Calculated properties

According to r2SCAN+rVV10, orthorhombic perovskite ScAlO3 has a cell parameter a of 5.217 Å, a unit-cell parameter b of 7.190 Å and a length of lattice vector c of 4.918 Å. Experiment gives ScAlO3 (Pnma) a = 5.232, b = 7.205, c = 4.937 Å (283 K, diffraction, on the paper's own axes). At the PBE0 level, tolbachite (CuCl2) in C2/m (remark: in its own antiferromagnetic order) shows a total magnetic moment per atom of 0.0 Bohr magnetons per atom. At the revPBE+D3 level, Ag7AsS6 in P213 shows a heat of formation of -0.1 eV/atom. Measurements on it find a formation enthalpy of -201.9 kJ/mol (powder, 298 K, EMF with solid electrolyte). At the SCAN level, chernovite (YAsO4) shows a cell parameter a of 7.057 Å and a length of lattice vector c of 6.289 Å. Experimentally, YAsO4 (I41/amd) has a = 7.039, c = 6.272 Å (chernovite, single crystal). According to LAK, monoclinic CuF2 in P21/c has a spin magnetic moment of Cu of 0.78 Bohr magnetons. Experimentally, CuF2 (P21/c) has an ordered moment of 0.75 μB (for Cu, at 1.9 K, by neutron diffraction, on a powder). According to HSE06+D3, CdI2-type MnI2 (remark: D3 may have made this false; in its own antiferromagnetic order) has a total magnetic moment per atom of 0.0 Bohr magnetons per atom. According to BEEF-vdW, yttrium aluminum garnet (Y3Al5O12) has a second-order elastic constant C33 of 301 GPa, a second-order elastic constant C44 of 107 GPa and a second-order elastic constant C66 of 107 GPa. In experiments on it, the C44 is 115 GPa (cubic). According to PET-OMATPES (a learned potential that was trained on r2SCAN), at its own relaxed structure and not DFT's, YGa2 in P6/mmm has a mean atomic volume of 21 Å3/atom. Measurements on it find a volume of 21.10 Å³/atom (diffraction). According to vdW-DF2, rhombohedral TiF3 in R-3c has a cell parameter a of 5.637 Å and a length of lattice vector c of 13.812 Å. As measured, it has a = 5.426, c = 13.634 Å (VF3 type). At the LAK level, B4C in Cm shows a bulk modulus B of 243 GPa. Experiment gives B4C (R-3m) a bulk modulus of 253.7 GPa (298 K). At the HSEsol level, antifluorite Na2S in Fm-3m shows a calculated direct band gap of 3.47 eV. According to LAK, C40 CrSi2 in P6222 has a cell parameter a of 4.386 Å and a length of lattice vector c of 6.335 Å. When it is measured, a = 4.45 Å (C40).